Simulation summary

With r2SCAN+rVV10, we obtain for C9H6Cl2N2S (P21/c) a V/N of 12.0 Å^3/atom.
Calculations on InCrCl3 (Pm-3m) with r2SCAN+U yield a V/N of 24.3 Å^3/atom.
Calculations on Ba4YZn5 (#123) with r²SCAN yield a V/N of 31.0 Å^3/atom.
Calculations on Ca3Mg2Zn7 (#166) with r²SCAN yield a V/N of 19.7 Å^3/atom.
Calculations on Br8Hg3Mn (#166) with r2SCAN+U+rVV10 yield a V/N of 28.9 Å^3/atom.
With r²SCAN, we obtain for B6Fe2Y5 (#166) a V/N of 15.5 Å^3/atom.
Experimentally, Ni2SnZr2 (P4/mbm) has a volume of 17.05 Å³/atom (diffraction). Calculations on Ni2SnZr2 (#127) with r²SCAN yield a V/N of 17.1 Å^3/atom.
With r²SCAN, we obtain for Ni3ScZr2 (#123) a V/N of 16.1 Å^3/atom.
Calculations on AuScSnTe3 (Cmcm) with r2SCAN+rVV10 yield a V/N of 27.9 Å^3/atom.
With r²SCAN, we obtain for CdO6RhSr2 (#14) a V/N of 13.4 Å^3/atom.
With r²SCAN, we obtain for Ag4AuSc5 (#123) a V/N of 19.8 Å^3/atom.
When K2WO2(P2O7) (C2/c) is measured, the volume is 15.08 Å³/atom (diffraction). With r²SCAN, we obtain for K2WO2(P2O7) (C2/c) a V/N of 15.2 Å^3/atom.
With r2SCAN+U+rVV10, we obtain for Br8MnNaPb2 (#10) a V/N of 31.6 Å^3/atom.
With r²SCAN, we obtain for PrCo9Si4 (I4/mcm) a V/N of 12.3 Å^3/atom.
With r²SCAN, we obtain for Hf3Pd2In3 (P-62m) a V/N of 20.0 Å^3/atom.
In experiments on B4Co11Dy3 (P6/mmm), the volume is 11.96 Å³/atom (diffraction). Calculations on B4Co11Dy3 (#191) with r²SCAN yield a V/N of 11.7 Å^3/atom.